{"compound": "MgCd2Zn3O6", "system": "(10-10) surface slab, about 10 Å thick ({11-20} on the underlying hexagonal axes)", "method": "GGA-PBE", "EA [eV]": 4.65}
{"compound": "trigonal ordered Sn0.25Ge0.25Si0.5O2", "space_group": "P3", "method": "r²SCAN", "remark": "doubtful: the cell and its end members may not have kept one structure", "energy relative to the composition-weighted average of GeSiO4 and SnSiO4 in their P321 forms [meV/atom]": -7.601}
{"compound": "rhombohedral magnesium metastannate", "space_group": "R3m", "system": "substitutional Al impurity at the Sn site (Al_Sn), under +2% of biaxial strain in the (0001) plane (on the ordered crystal's own axes), 1 in 7", "method": "rev-vdW-DF2", "M_tot per cell [Bohr magnetons]": 1, "maximum local spin moment [Bohr magnetons]": 0.157}
{"compound": "CsGaS2-mC16", "method": "GGA-PBE", "lattice parameter along the a axis [angstrom]": 7.732, "unit-cell edge length b [angstrom]": 12.39, "length of lattice vector c [angstrom]": 6.007, "experimental value": "a = 10.572, b = 10.571, c = 16.085 Å (monoclinic TlGaSe2 type, layered, single crystal, 293 K, single-crystal XRD, on the paper's own axes)"}
{"compound": "monoclinic CdBiO2Br(010) surface", "space_group": "P2_1/m", "system": "6.3 Å film", "method": "GGA-PBEsol", "EA [eV]": 3.08}
{"compound": "hexagonal Be2YN2Br(11-20) surface", "space_group": "P-6m2", "system": "9.4 Å film", "method": "GGA-PBEsol", "remark": "doubtful: the cells may differ in a second way, such as a distortion that only some of them made, so their differences needn't come from the stated change", "EA [eV]": 2.69}
{"compound": "ilmenite nickel titanium oxide(0001) surface", "system": "9.0 Å film", "method": "GGA-PBE", "remark": "not the ground state", "EA [eV]": 6.46}
{"compound": "trigonal ordered CdSe0.5Te0.5(11-20) surface", "space_group": "P3m1", "system": "11.0 Å film", "method": "HSEsol", "calculated minimum direct band gap [eV]": 2.104}
{"compound": "TaNbC2", "space_group": "P-6m2", "method": "DFT-LDA", "mean atomic volume [Å3/atom]": 11.1}
{"compound": "Zr2AlC MAX phase", "space_group": "P63/mmc", "system": "B substituting for C, 25% B", "method": "r²SCAN", "remark": "doubtful: the average over energy may be far from the value at the Fermi level itself, and can even change the other way", "density of electronic states g(E) within roughly 0.4 eV on either side of the Fermi level [states/eV per atom]": 0.447}
{"compound": "monoclinic TiMoSi4(001) surface", "space_group": "P2/c", "system": "11.8 Å film", "method": "GGA-PBEsol", "average nearest-neighbor distance [angstrom]": 2.469, "z_max − z_min of the slab's atomic positions [angstrom]": 10.56, "minimum distance between any two atoms [angstrom]": 2.390}
{"compound": "Sr2TiSnO6", "space_group": "I4/m", "system": "(100) surface, 8.4 Å film", "method": "GGA-PBE", "VBM depth below vacuum [eV]": 6.27}
{"compound": "monoclinic ordered W0.5Mo0.5SSe", "space_group": "Cm", "method": "HSE06@PBE", "calculated minimum direct band gap [eV]": 1.862, "experimental value": "W0.5Mo0.5SSe (alloy, P63/mmc): optical gap 1.74 eV (nanostructure, UV-Vis absorbance)"}
{"compound": "Ba4Zn2Bi3Sb", "space_group": "Cm", "method": "GGA-PBE", "energy relative to the composition-weighted average of Ba2ZnBi2 and Ba2ZnSb2 in their Ibam forms [meV/atom]": 1.283}
{"compound": "rhombohedral IrCo", "space_group": "R-3m", "method": "GGA-PBE", "density of electronic states g(E) within roughly 0.2 eV on either side of the Fermi level [states/eV per atom]": 1.306, "⟨vF⟩ [10⁵ m/s]": 4.201, "DOS spin polarization near EF [%]": -7.43, "maximum local spin moment [Bohr magnetons]": 1.326}
{"compound": "monoclinic ordered In0.25Al0.75N(010) surface", "space_group": "Cm", "system": "8.0 Å film", "method": "GGA-PBEsol", "surface formation energy [J m⁻²]": 1.96}
{"compound": "orthorhombic molybdenum diphosphide(010) surface", "space_group": "Cmc2_1", "system": "16.7 Å film", "method": "GGA-PBEsol", "surface formation energy [J m⁻²]": 1.57}
{"compound": "SnSiO4", "space_group": "Cmmm", "system": "neutral Li interstitial, 24-atom cell, from the pure elements", "method": "GGA-PBEsol", "ΔEf [eV]": 0.67}
{"compound": "tungsten diselenide", "system": "neutral W vacancy (V_W) in a sheet, 36-atom cell", "method": "GGA-PBE", "work function Φ [eV]": 4.85}
{"compound": "AlCl3", "system": "neutral Cl vacancy in a sheet, 32-atom cell", "method": "HSE06@PBE", "VBM depth below vacuum [eV]": 5.41}
{"compound": "monoclinic CoNi3Si8", "space_group": "C2/m", "system": "neutral Si vacancy (V_Si) (site 2 of 4), 36-atom cell, from the pure elements", "method": "r²SCAN", "ΔEf [eV]": 1.06}
{"compound": "rhombohedral ordered Cd0.2Hg0.2Zn0.6S", "space_group": "R3m", "method": "SevenNet-0 (machine-learned potential)", "mean atomic volume [Å3/atom]": 22.7}
{"compound": "Sr2ZrTiO6", "space_group": "I4/m", "system": "(100) surface, 5.6 Å film", "method": "GGA-PBEsol", "calculated minimum direct band gap [eV]": 3.636}
{"compound": "barite-type barium selenate(100) surface", "system": "13.7 Å film", "method": "GGA-PBE", "EA [eV]": 2.20}